Calculated properties

Within PET-MAD-S 1.6 (machine-learned potential), Ba4SrPbCa2Se6S2 (P1) is found to have a transverse sound velocity vt of the polycrystalline aggregate of 2.396 km/s and a θD from elastic constants of 251.1 K.
Within HISS, Ni6SiS2 (100) (I4mm) (3.5 Å film) is found to have a calculated band-gap energy of 0.00 eV.
Lead replacing gallium (3-fold site) in Ba2Sr3InGa5 (P-6m2) (1 in 20) was studied in vdW-DF3-opt2 (remark: doubtful: it includes the strain energy of another functional's geometry), where its substitution energy equals 0.13 eV.
Mn2AlO6 (10-10) (P-31m) (16.3 Å film) was studied in r2SCAN, where its average nearest-neighbor distance equals 1.823 angstrom, its z_max − z_min of the slab's atomic positions equals 15.25 angstrom and its minimum distance between any two atoms equals 1.730 angstrom.
Within optB88-vdW, Ir2Rh (001) (I41/amd) (5.7 Å film) is found to have an electron work function of 5.36 eV.
CsHgInCl6 (P312) was studied in r2SCAN, where its calculated direct gap Eg,dir equals 3.412 eV.
Within HISS, FeNi6 (R-3) is found to have a density of states within about 0.2 eV of the Fermi energy of 0.280 states/eV per atom, a spin polarisation of the electronic states near the Fermi level of -31.17 % and a largest single-site spin moment (m_max) of 3.433 Bohr magnetons.
Within PBEsol, a neutral sodium vacancy in KNaAl2Si2 (P4mm) (48-atom cell) (remark: doubtful) is found to have a net spin magnetisation per cell of 0.249 Bohr magnetons and a largest single-site spin moment (m_max) of 0.018 Bohr magnetons.
A neutral aluminum vacancy (next to 9 Al and 5 Co) in Co2Al3 (I4/mmm) (25-atom cell, Al-rich) was studied in PET-OMat-S (machine-learned potential), where its formation enthalpy equals 1.50 eV.
TiAgAl2 (110) (P4mm) (8.4 Å film) was studied in HSE06, where its calculated band-gap energy equals 0.00 eV.
Within r2SCAN+rVV10, ZrTiNi2InSb (Fdd2) (remark: doubtful) is found to have an average electron effective mass of 0.63 m_0.
K2TeSe3 (001) (P21/c) (18.8 Å film) was studied in HSE06, where its calculated direct gap Eg,dir equals 2.694 eV.
Within LDA, a neutral molybdenum antisite on the titanium site in TiMo3S6Se2 (Pmm2) (48-atom cell, from the pure elements) (remark: doubtful: it includes the strain energy of another functional's geometry) is found to have a formation enthalpy of 0.65 eV.
ZrF4 (001) (P21/c) (11.5 Å film) was studied in MACE-MPA-0 (machine-learned potential), where its surface energy σ equals 0.42 J/m2.
VTe2 (P-6m2) was studied in HSE06+D3(BJ), where its largest single-site spin moment (m_max) equals 1.820 Bohr magnetons.
Within HSE06, a neutral niobium vacancy in Nb2F5 (Im-3m) (42-atom cell) (remark: doubtful: the average over energy may be far from the value at the Fermi level itself, and can even change the other way) is found to have a density of states within about 0.4 eV of the Fermi energy of 0.199 states/eV per atom.
Ti2MoAl3 (Cmmm) was studied in PET-OMat-S (machine-learned potential), where its Hill shear modulus equals 66.02 GPa, its Hill Young's modulus EH equals 169.3 GPa, its Poisson's ratio (Voigt–Reuss–Hill average) equals 0.282, its vL (polycrystal) equals 6.754 km/s, its transverse sound velocity vt of the polycrystalline aggregate equals 3.719 km/s and its θD from elastic constants equals 491.7 K.
Within HSE06, Cu2CrSe4 (P-42m) is found to have a calculated band-gap energy of 0.85 eV.
A substitutional cobalt dopant (site 1 of 2) in graphite (C) (P63/mmc) (3.57% Co) was studied in r2SCAN+rVV10 (remark: doubtful: the moment doesn't fit the electron count, so bands are partly filled on this k-mesh), where its net spin magnetisation per cell equals 0.876 Bohr magnetons and its largest single-site spin moment (m_max) equals 0.234 Bohr magnetons.
LiCaAs (Pnma) was studied in HSE06, where its a-axis lattice constant equals 7.231 angstrom, its lattice parameter b equals 4.305 angstrom, its c equals 7.904 angstrom, its mass density equals 3.292 g/cm3, its average nearest-neighbor distance equals 2.743 angstrom and its minimum distance between any two atoms equals 2.614 angstrom. As measured, it has a = 7.233, b = 4.313, c = 7.895 Å (on the paper's own axes).
Within HSE06+D3(BJ), Bi substituting for Sn (site 2 of 2) in TaSn4Se10 (P-3m1) (1 in 12) is found to have a density of states within about 0.4 eV of the Fermi energy of 0.162 states/eV per atom.
Within HSE06, cesium replacing rubidium (site 1 of 2) in Rb3InI4 (Cmmm) (1 in 12) is found to have a calculated widest gap in the density of states around EF of 3.701 eV and a calculated HOMO-LUMO gap of 3.701 eV.
Y3Cu (110) (P4/mmm) (9.8 Å film) was studied in PBEsol, where its density of states within about 0.2 eV of the Fermi energy equals 1.441 states/eV per atom.
TaNb2WC4 (11-20) (R3m) (6.3 Å film) was studied in HSE06, where its density of states within about 0.2 eV of the Fermi energy equals 0.294 states/eV per atom.
CoPt2 (100) (I4/mmm) (5.4 Å film) was studied in HSE06, where its electron work function equals 5.20 eV.
Within PBEsol, Sr2CaAu (001) (Pnma) (10.7 Å film) is found to have a density of states within about 0.2 eV of the Fermi energy of 0.944 states/eV per atom.
SrAuAl (Pnma) was studied in r2SCAN, where its density of states within about 0.4 eV of the Fermi energy equals 0.434 states/eV per atom.
A neutral silicon antisite on the gold site (site 1 of 3) in La2Au4Al3Si (P-4m2) (30-atom cell) was studied in PBEsol, where its density of states within about 0.4 eV of the Fermi energy equals 0.438 states/eV per atom.
The (100) surface of Ag4Zn2Ga5 (C2/m) (9.5 Å film) was studied in r2SCAN, where its average nearest-neighbor distance equals 2.591 angstrom, its z_max − z_min of the slab's atomic positions equals 7.815 angstrom and its minimum distance between any two atoms equals 2.502 angstrom.
K2YSbS4 (P2/m) was studied in LDA, where its calculated widest gap in the density of states around EF equals 1.563 eV and its calculated HOMO-LUMO gap equals 1.563 eV.
Within r2SCAN, ruthenium replacing iron in MnFeSi2 (P4/mmm) (1 in 8) is found to have a density of states within about 0.4 eV of the Fermi energy of 0.687 states/eV per atom.
Within HSE06, Mn2Al3Ga3 (C222) (remark: doubtful) is found to have a Hill shear modulus of 37.12 GPa, a Hill Young's modulus EH of 93.57 GPa, a maximum zone-centre phonon frequency ω_max of the modelled cell of 309.7 cm⁻¹, a mixing enthalpy with respect to I4/mmm MnAl3 and I4/mmm MnGa3 of -3.284 meV/atom, a Poisson's ratio (Voigt–Reuss–Hill average) of 0.260 and a vL (polycrystal) of 4.712 km/s.